When LiInSeTe (I212121) (-0.75% biaxial strain in the (001) plane) is calculated with MACE-MPA-0 (machine-learned potential), the average volume per atom is 29.9 Å³/atom.
We ran CHGNet 0.3.0 (machine-learned potential) on Sn2AgLi (P-3m1) and found that its average volume per atom is 24.7 Å³/atom.
When SnInAu3Co3 (Pmm2) is calculated with LDA, the average volume per atom is 16.3 Å³/atom.
We ran PET-OMAD-S (machine-learned potential) on dipotassium disilicate (I4_1/a) ((110)-plane biaxial strain: -1%) and found that its average volume per atom is 16.3 Å³/atom. As measured, unstrained K2Si2O5 (Cc) has a volume of 15.15 Å³/atom (150 K, diffraction).
We ran PBE on Li8S3O (Pm-3m) ((001)-plane biaxial strain: +1.5%) and found that its average volume per atom is 13.9 Å³/atom.
We ran PBE on Hf2GeSn (P3m1) and found that its average volume per atom is 24.0 Å³/atom.
We ran GFN1-xTB (tight binding) on InGa3O6 (Cm) and found that its average volume per atom is 11.9 Å³/atom.
We ran LDA on Hf2SrBaO6 (Cmmm) and found that its average volume per atom is 13.6 Å³/atom.
We ran PBE on thortveitite-type indium digermanate (at 10 GPa) and found that its average volume per atom is 12.6 Å³/atom. Measurements on In2Ge2O7 (C2/m) at ambient pressure find a volume of 12.54 Å³/atom (diffraction).
We ran MACE-MPA-0 (machine-learned potential) on AlGaSbAs (Pmm2) and found that its average volume per atom is 26.5 Å³/atom.
When CaSrF4 (P4/mmm) is calculated with PBE, the average volume per atom is 15.4 Å³/atom.
We ran GFN1-xTB (tight binding) on Ti3ZrO8 (C2/m) ((001)-plane biaxial strain: +1%) and found that its average volume per atom is 9.9 Å³/atom.
We ran GFN1-xTB (tight binding) on Ti5C2N3 (R-3m) ((0001)-plane biaxial strain: -3%) and found that its average volume per atom is 9.1 Å³/atom.
We ran r2SCAN on RuIrO4 (Cmmm) (-2.25% biaxial strain in the (100) plane) and found that its average volume per atom is 10.3 Å³/atom.
When PbSiCSn (P3m1) is calculated with PBE, the average volume per atom is 21.2 Å³/atom.
We ran MACE-MPA-0 (machine-learned potential) on scandium orthoniobate (Cmmm) and found that its average volume per atom is 12.3 Å³/atom.